We ran PBEsol on HfTi2C2N (space group P3m1) and found that its formation energy is -1.27 eV per atom. When unstrained SrCl2 (Fm-3m) is measured, the band gap is 7.5 eV (Cl K and L2). When fluorite-type strontium chloride (space group Fm-3m) (-2.4% uniaxial strain parallel to [110]) is calculated with PBEsol+D3(BJ), the theoretical E_g^dir is 5.294 eV. When Au2In2BiSb (space group P-4m2) is calculated with LDA, the atomic volume is 24.6 Å^3/atom. When Ti5Rh3 (space group P4/mmm) is calculated with r²SCAN, the atomic volume is 15.1 Å^3/atom. We ran LDA on Al2TeS (space group R3m) (remark: without LO-TO splitting) and found that its top zone-centre optical mode is 338 cm⁻¹. When CuCo5 (space group P-62m) is calculated with r2SCAN+SOC, the magnetization M is 1.46 μB per atom. We ran PBEsol on Ta2O5 (space group Cmmm) and found that its first-shell O bond distance (max.) is 2.195 Å. We ran PBEsol on Fe3Zn (space group Pm-3m) and found that its magnetization M is 1.68 μB per atom. We ran SevenNet-0 (machine-learned potential) on AlSiO3 (space group P-31m) and found that its elastic stiffness constant C44 is 35.26 GPa, its Poisson's ratio ν_H in the Hill approximation is 0.287, its v_L (polycrystal) is 8.742 km s⁻¹, its transverse acoustic velocity v_T in polycrystalline form is 4.775 km s⁻¹ and its Debye temperature from elastic constants is 706.2 K. When V2GaN (space group R-3m) is calculated with HSE06, the atomic volume is 11.6 Å^3/atom. We ran PBEsol on Cs2AuSb (space group Cmcm) and found that its bulk modulus B_0 is 14 GPa. When Sc8CuRuRh2 (space group I4/mmm) is calculated with PBEsol, the frequency of the lowest Γ-point optical mode (negative values denote imaginary frequencies) is 72.37 cm⁻¹. Measurements on NiS2 (Pa-3) find a volume of 15.32 Å³/atom (295 K, diffraction). We ran r2SCAN+rVV10 on nickel disulfide (space group Pnnm) and found that its atomic volume is 14.8 Å^3/atom. We ran HSE06 on InCu2PSe4 (space group I-42m) and found that its atomic volume is 24.2 Å^3/atom. We ran PBEsol on MgAg2SiSe4 (space group I-42m) (remark: doubtful) and found that its total (electronic + ionic) dielectric constant is 10.1. When rock-salt BaTe (space group Fm-3m) is calculated with PBEsol, the theoretical E_g^dir is 1.789 eV. We ran HSEsol+SOC on W2Al (space group I4/mmm) (in the unit cell of V2Al) and found that its theoretical band gap E_g is 0.00 eV. We ran optB88-vdW on Hf3TaC4 (space group Pmmm) and found that its atomic volume is 12.2 Å^3/atom. We ran PBEsol on CdBe3Se3Te (space group R3m) and found that its bulk modulus B_0 is 65 GPa. Experimentally, unstrained SiO2 (P41212) has a highest zone-centre phonon of 1196 cm⁻¹ (powder, infrared spectroscopy). When alpha-cristobalite silica (space group P41212) (+1% uniaxial strain parallel to [001]) is calculated with PBEsol (remark: without LO-TO splitting), the top zone-centre optical mode is 1182 cm⁻¹. When MnFeNi4Cu2N2 (space group I4/mmm) is calculated with LDA (remark: not the ground state), the electronic DOS in a window of about ±0.4 eV centered on the Fermi energy is 0.907 states/eV per atom, the electron spin polarization in an energy window around E_F is -28.90 % and the maximum site-projected spin moment is 2.858 μ_B. We ran revPBE0 on RbKBr2 (space group Fm-3m) (remark: without LO-TO splitting) and found that its top zone-centre optical mode is 76 cm⁻¹. We ran SevenNet-l3i5 (machine-learned potential) on In4AsBi3 (space group Pmm2) and found that its bulk modulus B_0 is 42 GPa. When InAlO3 (space group R3m) (+1% uniaxial strain parallel to [11-20]) is calculated with HSE06, the theoretical E_g^dir is 4.122 eV. When Pt3Ag2 (space group P-3m1) is calculated with r²SCAN, the atomic volume is 15.9 Å^3/atom. When BaPtTeO6 (space group P312) is calculated with PBEsol, the atomic volume is 15.3 Å^3/atom. Experiment gives unstrained Ga2S3 (Cc) a highest zone-centre phonon of 411 cm⁻¹ (powder, infrared spectroscopy). When hexagonal Ga2S3 (space group P61) (-1% biaxial strain in the (11-20) plane) is calculated with PBEsol (remark: without LO-TO splitting), the top zone-centre optical mode is 396 cm⁻¹. We ran TM on Zr2RuSi2 (space group Immm) and found that its theoretical band gap E_g is 0.00 eV. We ran SCAN on Ti4Al3 (space group P6/mmm) and found that its electronic DOS in a window of about ±0.2 eV centered on the Fermi energy is 0.538 states/eV per atom. When Pt2Zn4AlSi (space group P-6m2) is calculated with HSE06, the theoretical band gap E_g is 0.00 eV. We ran r²SCAN on YAlCO (space group R-3m) and found that its theoretical E_g^dir is 1.430 eV. When molybdenum diphosphide (space group P-6m2) is calculated with PBEsol, the highest zone-center phonon frequency of the computed cell is 552.6 cm⁻¹.